- hexagonal Ti3GeN2 in P63/mmc, -2.25% (11-20) biaxial strain: DFT (PBEsol) volume 11.1 A^3/atom
- hexagonal Mn3Ge in P63/mmc, -0.75% uniaxial strain along [0001]: DFT (PBEsol) volume 11.5 A^3/atom
- tetragonal TiNi5Cu2 in I4/mmm: DFT (PBEsol) volume 11.0 A^3/atom
- monoclinic SrLaAgZn in Cm: DFT (PBEsol) volume 28.1 A^3/atom
- tetragonal Bi2RuFeO6 in P4/mmm: r2SCAN meta-GGA density of states within about 0.2 eV of the Fermi energy 0.232 states/eV per atom, spin polarization around the Fermi energy -70.35 %, largest local spin magnetic moment μ_spin 4.002 μB
- orthorhombic ordered Hf2.5Zr0.5ZnO in Amm2, 4 GPa: rev-vdW-DF2 density of states within about 0.2 eV of the Fermi energy 0.636 states/eV per atom
- orthorhombic VW2Si6 in Immm, +0.8% uniaxial strain parallel to [100]: DFT (PBEsol) density of states within about 0.2 eV of the Fermi energy 0.301 states/eV per atom, strain energy per atom 0.664 meV atom⁻¹, tension-positive uniaxial stress 2.110 GPa
- tetragonal CaAl2S4 in I422, -0.8% uniaxial strain parallel to [100]: evGW0@r2SCAN computed Eg 5.34 eV; vs observed: unstrained CaAl2S4 (Fddd): band gap 4.63 eV (single crystal, 300 K, optical energy gap)
- InGa2Al2P5 in Imm2: SevenNet-l3i5 (machine-learned potential) relative energy vs. I-4m2 ordering -3.918 meV atom⁻¹
- monoclinic Ag3P11 in Cm, -4.5% (001) biaxial strain: DFT (PBEsol) mh* (harmonic average over directions) 0.291 m0, strain energy per atom 33.51 meV atom⁻¹, avg. in-plane stress (+ = tension) -6.199 GPa
- Cu2Pd2In3Sn in Pmm2: MS-PBEl density of states within about 0.2 eV of the Fermi energy 0.357 states/eV per atom
- Sr2PdPtAu2Al4 in Amm2, on the lattice of Ca2PdPtAu2Al4: mTASK density of states within about 0.2 eV of the Fermi energy 0.413 states/eV per atom
- cubic Co2Si in Fm-3m: r2SCAN meta-GGA density ρ 6.784 g/cm^3, ⟨dNN⟩ 2.264 Å, a 5.228 Å, mean bond length between the Co site and its 10 nearest neighbours 2.474 Å; vs observed: Co2Si (α (orthorhombic), Pnma): density 7.42 g/cm³
- tetragonal TiIrNi2Ge2 in P4mm: PET-OMat-S (machine-learned potential) minimum optical phonon frequency ω_min at the Γ point (imaginary modes negative) 73.50 cm⁻¹
- SrSnO3 in Imma, at 5 GPa: MS2 computed Eg 2.62 eV; vs observed: SrSnO3 (Pnma) at ambient pressure: band gap 3.9 eV (powder, 295 K, UV-Vis-NIR reflectance)
- tetragonal Ti3NbAl2 in P4/mmm: r2SCAN-L density of states within about 0.2 eV of the Fermi energy 0.851 states/eV per atom
- tetragonal Pt3Ni5 in P4/mmm: optB88-vdW+SOC density of states within about 0.2 eV of the Fermi energy 1.588 states/eV per atom, largest local spin magnetic moment μ_spin 0.613 μB, highest atom-resolved orbital moment mL in absolute value 0.057 μB
- monoclinic Co7Ni3 in C2/m: r2SCAN meta-GGA density of states within about 0.2 eV of the Fermi energy 0.849 states/eV per atom, spin polarization around the Fermi energy -68.55 %, largest local spin magnetic moment μ_spin 1.935 μB
- monoclinic C4H7BrAtNS2 in Cc: r2SCAN meta-GGA (remark: doubtful) mh* (harmonic average over directions) 5.246 m0
- monoclinic PtNb2Te6 in C2/m: MS-B86bl (remark: doubtful: it includes the strain energy of another functional's geometry) ΔEf -0.44 eV atom⁻¹
- orthorhombic IrF4 in Fdd2, 7.5 GPa: HSE12s largest local spin magnetic moment μ_spin 0.771 μB
- MnP-type MoAs, shear strain of +4.5% between the [001] and [010] directions: DFT-LDA density of states within about 0.2 eV of the Fermi energy 0.609 states/eV per atom
- tetragonal CuAlSe2 in P42/m: DFT (PBEsol) volume 24.8 A^3/atom; vs observed: CuAlSe2 (I-42d): volume 21.54 Å³/atom (diffraction)
- monoclinic WTiTa2O8 in Cm: PET-OMat-S (machine-learned potential) (remark: without LO-TO splitting) highest-frequency Γ mode without LO–TO splitting 859 cm⁻¹
- cubic TiBi in Pm-3m: MACE-MPA-0 (machine-learned potential) ΔEf 0.02 eV atom⁻¹
- cubic In2Ge2O7: r2SCAN meta-GGA volume 10.5 A^3/atom; vs observed: In2Ge2O7 (C2/m): volume 12.54 Å³/atom (diffraction)
- rhombohedral ordered PbHf0.6Ti0.4O3 in R3m, 10 GPa: r2SCAN meta-GGA volume 12.7 A^3/atom
- monoclinic Cr2TaZrC4 in P2/m, at the lattice parameters of Cr2TaNbC4: r2SCAN+rVV10 total magnetic moment per atom 0.53 μB per atom
- Sc4PtZnAlGa in R3m: DFT (PBEsol) volume 18.1 A^3/atom
- cubic HfSiO4 in F-43m, -1.2% uniaxial strain parallel to [110]: evGW0@r2SCAN computed Eg 7.41 eV; vs observed: unstrained HfSiO4 (amorphous): band gap 6.0 eV
- tetragonal TiPdAu in I4mm, -1% uniaxial strain parallel to [110]: SevenNet-l3i5 (machine-learned potential) strain energy per atom 0.760 meV atom⁻¹, tension-positive uniaxial stress -1.524 GPa
- monoclinic Sn2Si4GeC in Pm, 1.5 GPa: AM05 density of states within about 0.2 eV of the Fermi energy 0.115 states/eV per atom